First-principles data

When N replacing O (site 3 of 4) in monoclinic TiSiO4 (P2_1) (4.17% N) is calculated with PBEsol, the cell spin magnetic moment is 1 μB and the maximum local spin moment is 0.495 μB.

When orthorhombic Mo2Se3Te (Pmc2_1) is calculated with GLLB-SC, the calculated VBM–CBM gap is 1.09 eV. When Mo2Se3Te (alloy, P63/mmc) is measured, the optical gap is 1.42 eV (1 layer, photoluminescence peak).

When Pb substituting for Zr in HfZrN2 (R-3m) (1 in 7) is calculated with PBE, the density of electronic states g(E) within roughly 0.4 eV on either side of the Fermi level is 0.276 states/eV per atom.

We ran HSE06@PBE on a free-standing 2D crystal of hexagonal InS (P6_3/mmc) (2 layers) and found that its CBM depth below vacuum is 4.41 eV.

We ran rev-vdW-DF2 on a free-standing 2D crystal of orthorhombic SnSe (Pnma) (1 layer) and found that its calculated Eg (direct) is 1.001 eV. Experiment gives bulk SnSe (Pnma) a smallest direct gap of 1.3 eV (bulk).

When N replacing C (next to 2 Si and 2 Sn) in monoclinic Sn4Si4C5Ge3 (Pm) (1 in 10) is calculated with LDA (remark: doubtful: it includes the strain energy of another functional's geometry), the ΔE_sub is -1.31 eV.

We ran PBE on the (110) surface of diamond cubic Si (Fd-3m) (15.5 Å film, hydrogen-capped) and found that its surface formation energy with respect to the bulk and H2 molecules is 0.145 J m⁻².

We ran LDA on orthorhombic Pt2GeSi (Pmn2_1) and found that its calculated VBM–CBM gap is 0.00 eV.

We ran revPBE on a sheet of Ge2SSe (P21/m) (2 layers) and found that its CBM depth below vacuum is 3.37 eV.

When rhombohedral In2AlGaO6 (R3) is calculated with PBE+D3(BJ), the cell volume per atom is 11.1 Å^3/atom.

We ran r2SCAN on Br replacing S (site 3 of 4) in a sheet of Hf3S4Se2 (1 in 12) (remark: doubtful) and found that its E_vac − EF is 4.88 eV.

We ran revPBE on rhombohedral Hg2PBr(11-20) surface (R3m) (6.4 Å film) and found that its specific surface energy is 0.12 J m⁻².